Computed values

| crystal | space group | case | method | remark | result | experiment |
|---|---|---|---|---|---|---|
| monoclinic La(CN₂)Br | P2₁/m | - | DFT (r2SCAN) | - | crystallographic density Dx 5.05 g/cm^3; energy above the convex hull of competing phases -32 meV per atom; E_coh 5.81 eV/atom | - |
| ZnGaAsS | R3m | - | hybrid DFT (HSE06) | - | average volume per atom 21.6 Å3/atom | - |
| rock-salt LaO | Fm-3m | (100) surface | DFT (r2SCAN) | - | E_surf 0.85 J/m2 | - |
| Fe13O15 | P-1 | - | r2SCAN+U | without scattering by spins | κL along a at 300 K (BTE, r2SCAN+U) 4.02 W/(m·K); b-axis lattice thermal conductivity κl at T = 300 K from Boltzmann transport theory at the r²SCAN+U level 3.47 W/(m·K); phonon thermal conductivity in the c direction at 300 K from the BTE with r2SCAN+U force constants 3.54 W/(m·K); phonon thermal conductivity κph in the direction where it is highest, from the Boltzmann equation with r2SCAN+U at 300 K 4.13 W/(m·K); directionally averaged isotopically pure lattice thermal conductivity κ_lat at 300 K from the Boltzmann transport equation with r²SCAN+U 3.66 W/(m·K) | - |
| orthorhombic Ca₂Ag₅(112) surface | Ibam | - | DFT (r2SCAN) | - | E_surf 0.75 J/m2 | - |
| orthorhombic Ba₂SiO₄ | - | - | r2SCAN+rVV10 | - | average volume per atom 15.8 Å3/atom | volume = 15.84 Å³/atom (diffraction) |
| La3IrO7 | Cmcm | - | DFT (r2SCAN) | - | maximum atomic magnetic moment μ_max 0.82 μ_B; magnetization 0.00 T; E(lowest non-FM order) − E(FM) -20 meV per magnetic atom | - |
| wurtzite MgTe | P6₃mc | temperature: 300, mass of: Mg, mass: 127.6 | Boltzmann equation in r2SCAN+rVV10, with Mg's mass set to 127.6 | - | r2SCAN Boltzmann-transport lattice thermal conductivity κ_lat at 300 K, averaged over x, y and z, with the mass of one element artificially changed 7.46 W/(m·K); largest eigenvalue of κ_lat (r2SCAN, phonon BTE, T = 300 K, one element's mass altered) 7.68 W/(m·K); κ_lat along the lowest-conductivity axis (T = 300 K, BTE, r²SCAN, mass of one atomic species changed) 7.35 W/(m·K); ratio of maximum to minimum directional lattice thermal conductivity at 300 K from the Boltzmann transport equation with r2SCAN and an altered atomic mass for one element 1.05; isotopically pure average lattice thermal conductivity at 300 K (r2SCAN, BTE, one element's mass changed) 7.74 W/(m·K); mean relative phonon linewidth at 300 K (BTE, r2SCAN, one element's mass changed) 1.38 % | - |
| orthorhombic Mg₂InPN₄ | Pmn2₁ | - | Boltzmann equation in r2SCAN | - | coherence fraction κC/(κP + κC) at 300 K from r2SCAN BTE calculations 0.58 %; lattice thermal conductivity anisotropy ratio κ_max/κ_min at 300 K (BTE, r2SCAN) 1.34; 300 K lattice thermal conductivity (LTC) in the lowest-κ direction from r2SCAN Boltzmann transport calculations 25.15 W/(m·K); average frequency-normalised phonon linewidth at 300 K (Boltzmann transport, r2SCAN) 0.58 %; isotropic average of the lattice thermal conductivity at 300 K at the r2SCAN level 30.7 W/(m·K) | - |
| monoclinic Li₃Fe₅Cr₁₀O₂₄ | Cm | - | Boltzmann equation in r2SCAN+U | - | mean relative phonon linewidth at 300 K (BTE, r2SCAN+U) 0.58 % | - |
| monoclinic Ti₅MoN₆ | C2/m | - | DFT (r2SCAN) | - | shear modulus G 180 GPa; Young's modulus E 451 GPa | - |
| orthorhombic LiSn₂Te₃ | Immm | - | r2SCAN+rVV10, with independent particles | - | thin-film extinction coefficient (k) at λ = 248 nm 1.96; thin-film refractive index (n) at λ = 248 nm 1.23 | - |
| CdZn7Se8 | F-43m | - | r2SCAN with independent particles and HSE06's gap, at long wavelengths | - | static birefringence Δn (IPA) 0.000; long-wavelength refractive index (IPA) 2.47 | - |
| rhombohedral K₅Sn₂ | R3̄m | - | r2SCAN+rVV10 | - | average volume per atom 37.8 Å3/atom | - |
| monoclinic La₃BiS₆ | P2₁/m | temperature: 900, bands: hse06, carriers: holes, doping: 19 | r2SCAN's bands fitted to HSE06's (with spin-orbit coupling) | - | band gap used in the calculation (HSE06 with spin-orbit coupling) 1.75 eV | - |
| Zr2Co2Pb | P4/mbm | - | DFT (r2SCAN) | - | average volume per atom 17.9 Å3/atom | - |
| rhombohedral LiSnF₃ | R3m | - | the Bethe-Salpeter equation for an X-ray absorption spectrum (on r2SCAN's bands) | - | F K-edge XANES first-peak cross section (BSE) 1.30 Mb | - |
| hexagonal Fe₃NiP₂ | P6̄2m | - | DFT (r2SCAN) | - | crystallographic density Dx 7.24 g/cm^3; energy above the convex hull of competing phases 5 meV per atom; E_coh 4.61 eV/atom; DOS at the Fermi level 0.43 per eV per atom | - |
| orthorhombic LaPtAl₄ | Pmma | - | DFT (r2SCAN) | - | average volume per atom 19.4 Å3/atom | - |
| hexagonal Sc₆Bi₅Te | P6̄2m | - | DFT (r2SCAN) | - | logarithmic moment ω_log of the Eliashberg spectral function at the r2SCAN level 18.3 meV; electron–phonon coupling constant times mean square phonon energy in r2SCAN 58 meV² | - |
| orthorhombic Mg₄Se₃S | Pmm2 | - | r2SCAN+rVV10 | - | average volume per atom 25.1 Å3/atom | - |
| Ag2CdGeTe4 | I-4 | - | Meep, on r2SCAN+rVV10 with the gap of HSE06 | - | zone efficiency of a planar lens at 633 nm 11.1 % | - |
| Pt6B | C2/c | - | DFT (r2SCAN) | - | ΔHf -0.10 eV/atom | - |
| Cu7In | Fm-3m | - | DFT (r2SCAN) | - | width of the photon-energy range with indefinite permittivity 0.00 eV; CIE 1976 a,b chroma 17; L* 86; a* (redness/greenness) 2; colour coordinate b* 17; minimum plasma energy over polarizations 8.00 eV | - |